Calculated properties

1. BeTe in F-43m: DFT (PBEsol) V/N 22.1 A^3/atom
2. Y6PO12 in R-3: SevenNet-l3i5 (machine-learned potential) E_f -3.10 eV atom⁻¹
3. K4Na2AsBi in P-6m2: SevenNet-l3i5 (machine-learned potential) (remark: without LO-TO splitting) top zone-centre optical mode 161 cm^-1
4. In2Ge2O7 in C2/m, on the lattice of Y2Ge2O7: r2SCAN meta-GGA mean nearest-neighbour (NN) spacing 1.850 angstrom, average In-site bond length (6 nearest neighbors) 2.251 angstrom
5. LiCu3 in Pm-3m, +2.4% shear strain between [110] and [001]: r2SCAN meta-GGA density of states within about 0.2 eV of the Fermi energy 0.330 states/eV per atom, E(ε) − E(0) 1.240 meV atom⁻¹, shearing stress 1.561 GPa
6. Cs2CaMnBr6 in P-3m1: r2SCANh maximum spin magnetic moment on a single atom 4.555 μ_B
7. Ir5Ru3 in P4/mmm: DFT (PBEsol) E_f -0.03 eV atom⁻¹
8. ZrTa3Si4Te4 in I4mm, -1.2% biaxial strain in the (001) plane: r2SCAN+D3(BJ) (remark: without LO-TO splitting) top zone-centre optical mode 456 cm^-1
9. BaCa2ZnO4 in Cmmm: r2SCAN meta-GGA V/N 14.4 A^3/atom
10. BaCdCu2Zn in F222: HSE06 hybrid DFT V/N 22.7 A^3/atom
11. Pb3Sn2Se4Te in R3m: r2SCAN meta-GGA unit-cell edge length a 4.374 angstrom, c-axis lattice parameter 53.59 angstrom, crystallographic density Dx 7.309 g/cm3
12. W2Ta in Cmmm: BLYP calculated energy band gap 0.00 eV
13. 1:2 ordered perovskite Ba3CaTa2O9: HSE06 hybrid DFT E_f -3.15 eV atom⁻¹
14. Rb2AuH5 in I4mm, +2.4% biaxial strain in the (001) plane: HSE06 hybrid DFT (remark: without LO-TO splitting) top zone-centre optical mode 2087 cm^-1
15. IrCoNi2Si2 in P4mm, on the lattice of IrPdNi2Si2: HSE06 hybrid DFT calculated energy band gap 0.00 eV
16. W in Cccm: r2SCAN meta-GGA V/N 16.3 A^3/atom [experiment: W (Im-3m): volume 15.85 Å³/atom (diffraction)]
17. Zn2In3GaO8 in R-3m: DFT (PBEsol) direction-averaged n(0) 2.168
18. YSeO3F in P2_1/m, +1.5% uniaxial strain along [100], other dimensions held: evGW0@PBEsol calculated minimum direct band gap 6.930 eV
19. chalcopyrite CuInS2, +2% biaxial strain in the (001) plane: r2SCAN meta-GGA E(ε) − E(0) 3.691 meV atom⁻¹, mean in-plane stress σ∥ (positive = tensile) 1.380 GPa
20. SrGeF6 in Fm-3m: PET-MAD-S 1.6 (machine-learned potential) (remark: without LO-TO splitting) top zone-centre optical mode 656 cm^-1
21. Sm2SbO2 in I4/mmm: MS1 V/N 21.3 A^3/atom
22. NiPSe3 in C2/m, +1.2% biaxial strain in the (001) plane: rVV10 (remark: not the ground state) softest optical mode frequency at q = 0 (negative if unstable) 67.57 cm^-1
23. Hf3NbPdIn in Pm: DFT (PBEsol) crystallographic density Dx 12.26 g/cm3, mean nearest-neighbour (NN) spacing 2.928 angstrom, average nearest-neighbor distance around Nb (CN = 14) 3.141 angstrom, average nearest-neighbor distance around Hf (CN = 14) 3.147 angstrom
24. MnNi7 in Fm-3m: PBEsol+SOC total magnetic moment per atom 0.96 Bohr magnetons per atom
25. TiVC in P4/nmm: DFT (PBEsol) (remark: without LO-TO splitting) top zone-centre optical mode 669 cm^-1
26. ScZn3GaO6 in R3m: DFT (PBEsol) stiffness matrix element C13 113.5 GPa, stiffness matrix element C33 263.8 GPa, stiffness matrix element C44 46.12 GPa, Poisson's ratio (Voigt–Reuss–Hill average) 0.350, aggregate compressional wave velocity VP 6.666 km s⁻¹, aggregate shear-wave velocity VS 3.198 km s⁻¹
27. Al7P3As3Sb in R3m, on the lattice of Ga7P3As3Sb: HISS+SOC calculated energy band gap 0.72 eV
28. CoCu3 in R-3m: PET-OMat-S (machine-learned potential) softest optical mode frequency at q = 0 (negative if unstable) 83.64 cm^-1
29. AlB2N3 in Cm, -3% uniaxial strain along [100], other dimensions held: rev-vdW-DF2 calculated energy band gap 2.66 eV
30. 1T-HfSe2, -3.6% biaxial strain in the (0001) plane: r2SCAN+D3(BJ) unit-cell edge length a 3.616 angstrom, c-axis lattice parameter 6.298 angstrom, crystallographic density Dx 7.832 g/cm3, mean nearest-neighbour (NN) spacing 2.638 angstrom, shortest Se nearest-neighbour distance 2.638 angstrom, longest Se–neighbour distance in the first coordination sphere 2.638 angstrom [experiment: unstrained HfSe2 (CdI2 type, P-3m1): a = 3.744 Å; unstrained HfSe2 (P-3m1): density 7.46 g/cm³]
31. Sn3Ge3S2Se2Te2 in Cm: r2SCAN meta-GGA (remark: doubtful: it relaxed to a cell whose proportions differ from the given one's by over 8%) V/N 27.3 A^3/atom
32. BaNiSnGe2 in I4mm: AM05 V/N 21.5 A^3/atom